BLYP run on corundum-type Mg4Nb2O9 finished: unit-cell parameter a = 5.237 Å, c lattice constant = 14.285 Å [lab value: a = 5.171 Å (Nb2Mn4O9 type)]
revPBE+D3 run on P-phase NaNbO3 [Pbcm] finished: unit-cell parameter a = 5.515 Å, lattice parameter b = 5.591 Å, c lattice constant = 15.468 Å [lab value: a = 3.915 Å (perovskite, on the paper's own axes)]
revTPSS run on Pb3(B3O7)(NO3) [Pnma] finished: unit-cell parameter a = 10.466 Å, lattice parameter b = 8.096 Å, c lattice constant = 11.123 Å [lab value: a = 10.348, b = 7.891, c = 11.212 Å (293 K, diffraction, on the paper's own axes)]
optB88-vdW run on monoclinic Li2CO3 finished: unit-cell parameter a = 8.379 Å, lattice parameter b = 4.993 Å, c lattice constant = 6.139 Å, β angle = 114.64 deg [lab value: a = 8.361, b = 4.977, c = 6.196 Å (298 K, neutron powder diffraction, on the paper's own axes)]
r²SCAN+rVV10 run on B1 NbC finished: unit-cell parameter a = 4.475 Å [lab value: a = 4.471 Å (cubic)]
HSE06 run on Heusler Pd2ZrSn finished: unit-cell parameter a = 6.581 Å [lab value: a = 6.561 Å (cubic MnCu2Al-type full Heusler, 300 K, powder XRD)]
r²SCANh run on Ge-I finished: unit-cell parameter a = 5.658 Å [lab value: a = 5.658 Å (diamond, table headed low temperature)]
r²SCAN+D3 run on Gd5Si3 [P63/mcm] finished: unit-cell parameter a = 8.568 Å, c lattice constant = 6.307 Å [lab value: a = 8.507 Å (Mn5Si3 type)]
rVV10 run on hexagonal P4O10 [R3c] finished: unit-cell parameter a = 10.000 Å, c lattice constant = 13.539 Å [lab value: a = 10.31, c = 13.3 Å (M-P2O5 (molecular lattice, P4O10 molecules), single crystal, X-ray diffraction)]
rev-vdW-DF2 run on Na2Ti2Sb2O [I4/mmm] finished: unit-cell parameter a = 4.118 Å, c lattice constant = 16.678 Å [lab value: a = 4.16, c = 16.558 Å (anti-K2NiF4 type, 150 K, powder neutron diffraction)]
BLYP run on alpha-La2S3 finished: unit-cell parameter a = 7.816 Å, lattice parameter b = 4.220 Å, c lattice constant = 16.209 Å [lab value: a = 7.66, b = 4.22, c = 15.95 Å (diffraction, on the paper's own axes)]
rVV10 run on CrOCl [Pmmn] finished: unit-cell parameter a = 3.202 Å, lattice parameter b = 3.894 Å, c lattice constant = 7.671 Å [lab value: a = 3.179 Å (on the paper's own axes)]
r2SCAN run on Cs2HgSn3S8 [P212121] finished: unit-cell parameter a = 7.783 Å, lattice parameter b = 12.757 Å, c lattice constant = 18.103 Å [lab value: a = 7.667, b = 12.341, c = 17.901 Å (293 K, diffraction, on the paper's own axes)]
PBE0 run on Ba3P3O10Cl [Pca21] finished: unit-cell parameter a = 14.332 Å, lattice parameter b = 5.622 Å, c lattice constant = 14.241 Å [lab value: a = 14.277, b = 5.597, c = 14.159 Å (293 K, diffraction, on the paper's own axes)]
PBE+D3 run on NaH3Se2O6 [P21/c] finished: unit-cell parameter a = 5.770 Å, lattice parameter b = 4.831 Å, c lattice constant = 11.628 Å, β angle = 118.36 deg
vdW-DF2 run on HfGeO4 [I41/a] finished: unit-cell parameter a = 4.978 Å, c lattice constant = 10.826 Å [lab value: a = 4.849 Å (scheelite, X-ray diffraction)]
LAK run on zinc-blende GaN [F-43m] finished: unit-cell parameter a = 4.548 Å [lab value: a = 4.52 Å (cubic, 300 K)]
MS2 run on LaTe3 [Cmcm] finished: unit-cell parameter a = 4.370 Å, lattice parameter b = 26.886 Å, c lattice constant = 4.372 Å [lab value: a = 4.392, b = 26.245, c = 4.417 Å (powder XRD, on the paper's own axes)]
rVV10 run on C [Fd-3m] finished: unit-cell parameter a = 3.581 Å [lab value: a = 3.57 Å (cubic, 298 K)]
AM05 run on CeIr2 [Fd-3m] finished: unit-cell parameter a = 7.511 Å [lab value: a = 7.571 Å (C15 Cu2Mg type)]
BLYP run on β-MgMoO4 [C2/m] finished: unit-cell parameter a = 10.482 Å, lattice parameter b = 9.503 Å, c lattice constant = 7.133 Å, β angle = 106.23 deg
HSE06 run on K2Sn2S5 [C2/c] finished: unit-cell parameter a = 11.174 Å, lattice parameter b = 7.889 Å, c lattice constant = 11.567 Å, β angle = 108.35 deg
optB88-vdW run on Sc5Si3 [P63/mcm] finished: unit-cell parameter a = 7.875 Å, c lattice constant = 5.816 Å [lab value: a = 7.861, c = 5.812 Å (cell quoted from ICSD entry 23932)]
PBEsol run on MgAgAs-type HfNiSn finished: unit-cell parameter a = 6.038 Å [lab value: a = 6.083 Å (AgAsMg type, powder)]
rev-vdW-DF2 run on orthorhombic ZnSiN2 [Pna21] finished: unit-cell parameter a = 5.260 Å, lattice parameter b = 6.274 Å, c lattice constant = 5.052 Å [lab value: a = 5.246, b = 6.28, c = 5.022 Å (powder XRD, on the paper's own axes)]
revTPSS run on MoBr3 [Pmmn] (remark: it relaxed far from the starting structure) finished: unit-cell parameter a = 6.077 Å, lattice parameter b = 14.300 Å, c lattice constant = 8.346 Å [lab value: a = 6.077, b = 11.442, c = 6.605 Å (298 K, diffraction, on the paper's own axes)]
PBE run on MnSn2 [I4/mcm] finished: unit-cell parameter a = 6.666 Å, c lattice constant = 5.436 Å [lab value: a = 6.65, c = 5.43 Å (CuAl2 type (C16))]
r²SCAN+D4 run on Cs2CrO4 [Pnma] finished: unit-cell parameter a = 8.413 Å, lattice parameter b = 6.268 Å, c lattice constant = 11.165 Å [lab value: a = 8.363, b = 6.226, c = 11.135 Å (diffraction, on the paper's own axes)]
BLYP run on ZnAs2 [P21/c] finished: unit-cell parameter a = 9.589 Å, lattice parameter b = 7.959 Å, c lattice constant = 8.319 Å, β angle = 102.55 deg [lab value: a = 9.287, b = 7.691, c = 8.01 Å (X-ray diffraction, on the paper's own axes)]
vdW-DF2 run on CsHoZnTe3 [Cmcm] finished: unit-cell parameter a = 4.565 Å, lattice parameter b = 17.239 Å, c lattice constant = 12.023 Å [lab value: a = 4.376, b = 16.721, c = 11.582 Å (153 K, diffraction, on the paper's own axes)]
HSEsol run on La5Ge3 [P63/mcm] finished: unit-cell parameter a = 8.946 Å, c lattice constant = 6.870 Å [lab value: a = 8.941, c = 6.878 Å]
SCAN run on Th3P4-type Hf3N4 finished: unit-cell parameter a = 6.671 Å [lab value: a = 6.702 Å (powder)]